| formula | symmetry | case | theory | remark | result | experiment |
|---|---|---|---|---|---|---|
| rhombohedral Cd5 S4 Se1 | R3m | P = 6 GPa | vdW-DF-C09 | - | m_e* 0.12 m_0 | - |
| tetragonal C1 Hf1 N1 Si1 | P4/mmm | - | PBE | - | D_calc 8.532 g cm⁻³; average distance from each atom to its closest neighbor 2.169 Å; cell parameter a 3.230 Å; lattice parameter c 4.339 Å; average distance from the Si site to its 6 nearest neighbors 2.246 Å | - |
| polar orthorhombic hafnium oxide | Pca2_1 | - | vdW-DF | - | V/N 11.7 Å^3/atom | HfO2 (P21/c): volume 11.53 Å³/atom (diffraction) |
| hexagonal B2 Cr1 Ni2 Zr1 | P-62m | - | PBE | - | V/N 10.8 Å^3/atom | - |
| orthorhombic Ba1 Pb1 | Cmcm | +0.8% (001) biaxial strain | rSCAN | - | density of states within about 0.2 eV of the Fermi energy 0.366 states/eV per atom | - |
| rhombohedral C2 N3 Ti5 | R-3m | in the Hf5C2N3 lattice | PBEsol | - | density of states within about 0.2 eV of the Fermi energy 0.426 states/eV per atom | - |
| monoclinic Ca1 Cu3 O12 V4 | C2/m | - | PBE+U | - | formation energy from the elements -2.11 eV per atom | - |
| trigonal Ge3 Si1 | P3m1 | -0.5% [0001] uniaxial strain | PET-MAD-S 1.6 (machine-learned potential) | without LO-TO splitting | maximum zone-center phonon frequency (no LO-TO splitting) 395 cm^-1 | - |
| trigonal C8 Pb1 Si7 | P3m1 | P = 5 GPa | PBEsol | - | volumetric strain -2.355 % | - |
| NbVO4 | P-6m2 | - | TPSS | - | density of states within about 0.2 eV of the Fermi energy 0.517 states/eV per atom; near-E_F spin polarization -10.01 %; maximum atom-resolved spin moment 0.646 μB | - |
| tetragonal Al3 Ni4 Zn1 | P4/mmm | - | PET-OMat-S (machine-learned potential) | without LO-TO splitting | maximum zone-center phonon frequency (no LO-TO splitting) 357 cm^-1 | - |
| VO2 | P42/mnm | on the lattice of SnO2 | PBE | - | average distance from each atom to its closest neighbor 2.053 Å; average distance from the V site to its 6 nearest neighbors 2.088 Å | - |